DFT results

Cl<sub>6</sub>GdLa<sub>17</sub>O<sub>24</sub> (P2/m); r2SCAN; volume: 19.4 Å³/atom
CsRbS<sub>4</sub>SmY (Pmma); r2SCAN; volume: 29.0 Å³/atom
AlTa3N4 (P63/mmc); PBEsol; volume: 10.0 Å³/atom
N<sub>7</sub>O<sub>2</sub>Zr<sub>8</sub> (P-3m1); r2SCAN; volume: 12.1 Å³/atom
potassium nickel germanide (KNiGe) (P4/nmm); r²SCAN+rVV10; volume: 22.5 Å³/atom
Pd<sub>2</sub>SbTe<sub>3</sub> (Cm); r²SCAN+rVV10; volume: 24.4 Å³/atom
barium platinum gallium oxide (Ba<sub>5</sub>Pt<sub>2</sub>Ga<sub>2</sub>O<sub>5</sub>) (I4/mmm); PBEsol; volume: 19.8 Å³/atom
Sc6Nb2C7 (C2); r2SCAN; volume: 12.9 Å³/atom
BeMgP<sub>4</sub>Si<sub>2</sub> (I-4); r2SCAN; volume: 18.7 Å³/atom
Zn24Be7SnTe32 (P-43m); HSEsol; volume: 26.9 Å³/atom
lutetium yttrium oxide (LuYO<sub>3</sub>) (P6<sub>3</sub>/mmc); r2SCAN; volume: 14.6 Å³/atom
B-vanadium pentoxide; r²SCAN+U; volume: 10.2 Å³/atom [expt.: V2O5 (Pmmn): volume = 12.91 Å³/atom (diffraction)]
lutetium gold antimonide (Lu<sub>3</sub>Au<sub>3</sub>Sb<sub>4</sub>) (P6<sub>3</sub>mc); r2SCAN; volume: 26.6 Å³/atom
FeNiAs2 (Pmma); r2SCAN; volume: 14.4 Å³/atom
Ni4GaP (Pmc21); r2SCAN; volume: 11.4 Å³/atom
Ag2CuNbTe4 (P-42m); r2SCAN; volume: 30.8 Å³/atom
silver hafnium fluoride (AgHfF<sub>7</sub>) (P2<sub>1</sub>); r²SCAN+rVV10; volume: 12.9 Å³/atom
Mn3Ir2Sb3 (Imm2); r2SCAN; volume: 20.4 Å³/atom
As<sub>2</sub>GeO<sub>7</sub> (P2<sub>1</sub>); r²SCAN+rVV10; volume: 12.9 Å³/atom
cesium cadmium antimonide (CsCdSb) (P4/nmm); r²SCAN+rVV10; volume: 35.9 Å³/atom
molybdenum sesquisulfide (P2<sub>1</sub>/m); r2SCAN; volume: 16.7 Å³/atom [expt.: volume = 16.48 Å³/atom (diffraction)]
zinc-blende CuCl (F-43m); r2SCAN; volume: 19.2 Å³/atom [expt.: volume = 19.90 Å³/atom (diffraction)]
aluminum titanium molybdenum oxide (Al<sub>7</sub>TiMo<sub>8</sub>O<sub>24</sub>) (Pm); r²SCAN+U; volume: 12.1 Å³/atom
NaTeOF5 (P-1); r²SCAN+rVV10; volume: 14.0 Å³/atom